DFT results

compound, symmetry, system, method, cell volume per atom [Å3/atom], observed
tetradymite Bi2STe2, -, -, r2SCAN+D4, 32, volume 32.29 Å³/atom (diffraction)
monoclinic Cd3Se2Te, "C2, No. 5", -, PBEsol, 27, -
monoclinic ordered Ge0.125Si0.875, "Cm, No. 8", -, Tersoff (force field), 20, -
ScHf4Ti, Amm2, -2.4% biaxial strain in the (100) plane, PET-OMat-S (machine-learned potential), 21, -